Fe3Mn2, (100) slab, about 10 Å thick ({211} on the underlying cubic axes), with Co for the outermost Mn
functional: LDA
remark: doubtful: the cells may be in different spin or electronic states, so their differences needn't come from the stated change
mean distance to the closest neighbouring atom: 2.343 Å
thickness between the outermost atoms: 9.483 Å
substituent–host NN distance in the slab: 2.311 Å

CdHg2Te3 [P3m1], Bi_Te (next to 1 Cd and 3 Hg), 1 in 12
functional: r2SCAN
substitution energy: 1.35 eV

S7SeSn2Zr2 [P3m1], Sb_Sn (site 1 of 2), 25% Sb
functional: LDA
remark: doubtful
total spin moment per cell: 0.229 μ_B
maximum site-projected spin moment: 0.096 μ_B

Hf2S4Se2Zr [C2/m]
functional: PBE+D3(BJ)
calculated widest DOS gap near the Fermi level E_F: 0.544 eV
calculated ε(lowest unoccupied) − ε(highest occupied): 0.544 eV

MoRe(10-10) slab [R-3m], 6.4 Å film
functional: PBE
surface formation energy: 2.91 J/m^2

Al2BaLaSi2 [P6/mmm], V_Si^{×}, 36-atom cell, from the pure elements
functional: SevenNet-0 (machine-learned potential)
E_f: 0.17 eV

C2SiW(11-20) slab [P3m1], 7.7 Å film
functional: PET-OMat-S (machine-learned potential)
surface formation energy: 1.82 J/m^2

HfTiMo2C4 [C2/m], (010) surface, 4.7 Å film
functional: PBE
DOS near E_F (about ±0.2 eV): 0.404 states/eV per atom

GeHfNi [I-4m2], under +2% of biaxial strain in the (001) plane (on the ordered crystal's own axes)
functional: HSE06
calculated widest DOS gap near the Fermi level E_F: 0.530 eV
calculated ε(lowest unoccupied) − ε(highest occupied): 0.530 eV

CdSe2Zn [P3m1]
functional: PBE+D3(BJ)+U
average volume per atom: 25.4 Å^3/atom

HfZrTaS6 [Cm]
functional: PBE+D3(BJ)
avg. interlayer spacing: 5.746 Å

NaNO2 (sodium nitrite) [Imm2], (010) facet, 13.6 Å film
functional: LAK
calculated bandgap energy: 2.34 eV
measured: bulk NaNO2 (Imm2): optical gap 3.22 eV (77 K, optical absorption onset)